Simulation summary

- tetragonal Sr2Ir3AuGa4 in P-4m2, No. 115: r2SCAN volume 19.4 Å³ per atom
- monoclinic Na3Nd(BO3)2 in P2_1/c, No. 14: r2SCAN volume 12.2 Å³ per atom; vs experimental value: volume 12.44 Å³/atom (diffraction)
- tetragonal KAuO in I4/mmm, No. 139: r2SCAN shifted to the HSE06 gap refractive index at long wavelengths 2.01, electronic permittivity 4.05, refractive index at 589 nm 2.10, birefringence at long wavelengths 0.181, birefringence at 589 nm 0.220, Abbe number 16
- Fe2CoAlC in P4/mmm: r2SCAN states at the Fermi level 0.59 per eV per atom
- orthorhombic Zr2Sb in Pnma, No. 62: r2SCAN resistivity times mean free path along worst axis 27.7 ×10⁻¹⁶ Ω m²
- tetragonal Co2GaAl in P4/mmm, No. 123: r2SCAN resistivity times mean free path along worst axis 21.1 ×10⁻¹⁶ Ω m²
- tetragonal HoNiSb2 in P4/nmm, No. 129: r2SCAN formation energy -0.74 eV per atom
- monoclinic Ni2TiTe3 in P2_1/m, No. 11: r2SCAN+rVV10 nearest neighbours (Ni–Te) 2.51 Å, nearest neighbours (Ni–Ti) 2.61 Å
- Ba8RhAs3Br4 in R-3m: r2SCAN+rVV10 field gradient Vzz (Rh) -0.139 ×10²¹ V/m², field gradient's asymmetry (Rh) 0.00, field gradient Vzz (As) 3.64 ×10²¹ V/m², field gradient's asymmetry (As) 0.18, quadrupole coupling size (As) 27.4 MHz, highest NQR line (As) 13.8 MHz
- monoclinic K3Tb(PO4)2 in P2_1/m, No. 11: r2SCAN electrons per atom (filled shells, K 3p) 6.0, band centre from the valence band top (filled shells, K 3p) -11.43 eV, electrons per atom (filled shells, Tb 5d) 1.2, band centre from the valence band top (filled shells, Tb 5d) -3.41 eV, electrons per atom (filled shells, P 3p) 1.1, band centre from the valence band top (filled shells, P 3p) -4.76 eV
- monoclinic Rb3LiPtO4 in C2/c, No. 15: HSE06 calculated band gap 1.53 eV
- trigonal Cs2SF6 in P-3m1, No. 164: r2SCAN hole mass (in the ab plane) 10 m_e